Computed values

* L10 VIr (P4/mmm), +1% biaxial strain in the (100) plane: MACE-MPA-0 (machine-learned potential) lowest q = 0 optical phonon frequency ν_opt (minus sign if imaginary) 90.66 cm⁻¹
* Zr2Cu4Si3Ge (Amm2): r2SCAN+SOC (remark: doubtful) density of states N(E) averaged over approximately E_F ± 0.4 eV 0.251 states/eV per atom
* orthorhombic Ni2CuAl3 (Cmmm, no. 65): DFT-PBEsol ΔH_f -0.54 eV per atom
* trigonal Ca2CoO3 (P-3m1, no. 164): PET-OMat-S (machine-learned potential) volume per atom 12.5 Å³/atom; vs observed: Ca2CoO3 (Cm): volume = 19.71 Å³/atom (diffraction)
* rhombohedral Rb3LaCl6 (R-3, no. 148): SevenNet-0 (machine-learned potential) incompressibility 16 GPa
* RuZn3 (Pmmm): optB86b-vdW volume per atom 13.9 Å³/atom; vs observed: RuZn3 (I4/mmm): volume = 13.80 Å³/atom (293 K, diffraction)
* tetragonal TaZn2Sb (I-4m2, no. 119): MACE-MPA-0 (machine-learned potential) ΔH_f 0.07 eV per atom
* tetragonal LaRh2NiB (P4/mmm, no. 123): DFT (r2SCAN) volume per atom 14.8 Å³/atom
* hexagonal BaLa (P-6m2, no. 187): GAM (remark: doubtful) mean Fermi speed 1.191 10⁵ m/s
* monoclinic LiSn2I5 (C2, no. 5), under uniaxial strain of +1% in the [100] direction: DFT (r2SCAN) maximum distance from I to its first-shell neighbors 3.447 Å, average strain perpendicular to the loading direction -0.215 %
* half-Heusler TaIrSn: hybrid DFT (HSE06) (remark: without LO-TO splitting) highest phonon wavenumber at q = 0 (without LO–TO splitting) 202 cm⁻¹
* tetragonal CrNi4 (I4/m, no. 87): DFT (r2SCAN) ρ 9.082 g/cm^3, mean nearest-neighbour (NN) spacing 2.438 Å, cell length a 5.521 Å, cell length c 3.441 Å, average distance from the Cr site to its 12 nearest neighbors 2.452 Å
* orthorhombic Sr2CaSb2 (Cmc2_1, no. 36): PET-OMat-S (machine-learned potential) ΔH_f -1.01 eV per atom
* BeCdSeTe (Cc): hybrid DFT (HSE06) (remark: doubtful: it includes the strain energy of another functional's geometry) formation energy referenced to the I-42d phases of Be2SeTe and Cd2SeTe 27.89 meV atom⁻¹
* orthorhombic CsCuSe (Cmcm, no. 63): MACE-MPA-0+D3(BJ) (machine-learned potential) (remark: without LO-TO splitting) highest phonon wavenumber at q = 0 (without LO–TO splitting) 324 cm⁻¹
* B3 aluminium antimonide, +1.5% (110) biaxial strain: DD-PBE0 calculated band gap 1.52 eV; vs observed: unstrained AlSb (zincblende, F-43m): band gap = 1.58 eV (300 K)
* cubic PdCu7 (Fm-3m, no. 225): GFN1-xTB (tight binding) G_VRH 22.66 GPa, E_Hill 62.34 GPa, C11 103.2 GPa, C12 73.41 GPa, C44 30.04 GPa, Poisson's ratio (Voigt–Reuss–Hill average) 0.375
* WGe5C6 (C222): GFN1-xTB (tight binding) incompressibility 154 GPa
* orthorhombic GeSi5C2 (Pmm2, no. 25), under uniaxial strain of +1.2% in the [100] direction: DFT-PBEsol (remark: without LO-TO splitting) highest phonon wavenumber at q = 0 (without LO–TO splitting) 640 cm⁻¹
* tetragonal Cs2Na2OI2 (I4/mmm, no. 139): DFT (LDA) (remark: doubtful: it includes the strain energy of another functional's geometry) ΔH_f -1.54 eV per atom
* MgAg2SnSe4 (I-42m), -0.5% biaxial strain in the (100) plane: hybrid DFT (HSE06) (remark: without LO-TO splitting) highest phonon wavenumber at q = 0 (without LO–TO splitting) 278 cm⁻¹
* TiPd4 (I4/m), on the lattice of TiCu4: HSEsol calculated band gap 0.00 eV
* rhombohedral Sn4Se3Te (R-3m, no. 166): PET-MAD-S 1.6 (machine-learned potential) volume per atom 28.7 Å³/atom
* orthorhombic Al2Ga2SbAs3 (Pmm2, no. 25): optB88-vdW hole effective mass m_h* harmonically averaged over directions 0.083 m₀